DFT results

Meep, on r2SCAN with the gap of G0W0 from r2SCAN run on O8W3Zn2 (P6_3mc), gap: G0W0, wavelength: 633, pitch: 285, height: 316 finished: flat-lens zone efficiency η under 633 nm illumination = 60 %
r²SCAN run on Co3Ga4 (Im-3m) finished: CIE 1976 a,b chroma = 15, CIELAB L* = 74, CIELAB red–green component = -3, CIE 1976 colour parameter b* = 15, lowest principal plasma energy = 3.36 eV, ratio of the second-largest to the largest principal plasma energy = 1
r²SCAN run on NW9 (Amm2) finished: ΔHf = -0.03 eV/atom
r2SCAN+rVV10 run on BBe2Sr (C2/m), (010) surface finished: specific surface energy = 0.55 J/m2
GGA-PBEsol run on C3Cd4Ti5 (R-3m) finished: line resistivity at 8 nm linewidth and 300 K (square cross-section) = 21.1 uOhm cm
r²SCAN run on Hg4NaPd3Tl (P6/mmm), (10-12) surface finished: specific surface energy = 0.66 J/m2
r²SCAN run on Ge4La3N11Ti2 (P4_2bc), (110) surface finished: ionization potential = 3.45 eV
Boltzmann equation in r2SCAN+rVV10 run on chalcopyrite ZnGeAs2 (I-42d), temperature: 300 finished: direction-averaged lattice thermal conductivity κL at 300 K from dispersion-corrected r2SCAN = 20.6 W m-1 K-1, worst-direction phonon thermal conductivity kph at 300 K (Boltzmann transport, r2SCAN) = 20.23 W m-1 K-1, highest-to-lowest directional ratio of lattice thermal conductivity κl at 300 K obtained by solving the BTE with r2SCAN force constants = 1.05, ⟨Γ/ω⟩ (phonon BTE, r2SCAN, 300 K) = 0.74 %, r2SCAN BTE coherent share of κ_lat at 300 K = 1.10 %; vs experiment: thermal conductivity 0.11 W/(cm K) (300 K)
r²SCAN run on H4Li2Pd (Cmce) finished: magnetic moment per atom = 0.00 μB per atom
r2SCAN+rVV10 run on rock-salt CaTe finished: calculated electronic band gap = 1.88 eV; vs experiment: optical gap 4.1 eV
r²SCAN run on I4MoW (Cmc2_1) finished: bulk modulus = 8 GPa
HSE run on O3Sc2 (R-3c) finished: calculated electronic band gap = 6.04 eV; vs experiment: O3Sc2 (Ia-3): band gap 6.0 eV (approximate)